Computed values

WNbGe₂Si₂ [C2/m, monoclinic] (at p = 5 GPa) was studied in r²SCAN, where its volume per atom equals 14 A^3/atom. C₁₀H₂₀MgO₁₂ [P1̄, triclinic] (at p = 1 GPa) was studied in HSE06+D3(BJ), where its volume per atom equals 8 A^3/atom. In experiments on C10H20MgO12 (P-1) at ambient pressure, the volume is 8.84 Å³/atom (296 K, diffraction). AgY₂Mg [P2₁/m, monoclinic] was studied in PBEsol, where its volume per atom equals 25 A^3/atom. Within BEEF-vdW, BiTeSe₃ [P2₁/m, monoclinic] (at p = 0.5 GPa) is found to have a volume per atom of 33 A^3/atom. Within r²SCAN, TlI-type SnS (ε_biax = +3% in the (001) plane) is found to have a volume per atom of 26 A^3/atom. Experimentally, unstrained SnS (Pnma) has a volume of 24.19 Å³/atom (diffraction). P₃Cl₁₄Br [I4/m, tetragonal] (-1% uniaxial deformation along [110]) was studied in HSE06, where its volume per atom equals 28 A^3/atom. Within SCAN, Al2SiSe [I-42d] (at 4 GPa) is found to have a volume per atom of 22 A^3/atom. GeC [R3m, rhombohedral] was studied in r²SCAN, where its volume per atom equals 12 A^3/atom. Al₃Zr₂Hf₂ [P6/mmm, hexagonal] (ε_biax = +2% in the (0001) plane) was studied in PBEsol, where its volume per atom equals 20 A^3/atom. Within r²SCAN, Mn₄ScLuC₄ [F222, orthorhombic] (ε_biax = +2.4% in the (001) plane) is found to have a volume per atom of 11 A^3/atom. Within MACE-MPA-0 (machine-learned potential), RuNiLaBaO₆ [I4̄, tetragonal] is found to have a volume per atom of 13 A^3/atom. ZnMgSe₂ [R3m, rhombohedral] (ε_biax = +2.4% in the (101̄0) plane) was studied in HSE06, where its volume per atom equals 25 A^3/atom. Al₅Mn [P6̄2m, hexagonal] was studied in SevenNet-0 (machine-learned potential), where its volume per atom equals 15 A^3/atom. Within r²SCAN, Zr4Fe2Pt2SbAs3 [C2] (-4.5% biaxial strain in the (100) plane) is found to have a volume per atom of 18 A^3/atom. Within r²SCAN, ZrAu₃NaSe₂S₂ [Cmm2, orthorhombic] (remark: doubtful: two programs disagree under PBEsol) is found to have a volume per atom of 25 A^3/atom. PbBi₂ZnO₆ [R3, rhombohedral] was studied in MACE-MPA-0 (machine-learned potential), where its volume per atom equals 15 A^3/atom. Within BEEF-vdW, ULi₆O₆ [R3̄m, rhombohedral] is found to have a volume per atom of 12 A^3/atom. As measured, it has a volume of 11.35 Å³/atom (diffraction). InAlB₈P₆Sb₄ [Pm, monoclinic] was studied in HSE06, where its volume per atom equals 16 A^3/atom. Within HSE06, CsGaCdCl6 [P312] is found to have a volume per atom of 33 A^3/atom. BaCu2FeS4 [I-42m] was studied in SevenNet-0 (machine-learned potential), where its volume per atom equals 21 A^3/atom. SnAg₂La₅ [I4/mcm, tetragonal] was studied in PET-OMat-S (machine-learned potential), where its volume per atom equals 31 A^3/atom. Mn₂SiGe [P2₁, monoclinic] (ε_biax = -1.6% in the (001) plane) was studied in r²SCAN (remark: doubtful), where its volume per atom equals 12 A^3/atom. Pb₄Mg₃S₃Se₄ [R3m, rhombohedral] was studied in PBEsol, where its volume per atom equals 24 A^3/atom. Within r²SCAN+D3(BJ), SbSe2 [Pa-3] is found to have a volume per atom of 26 A^3/atom.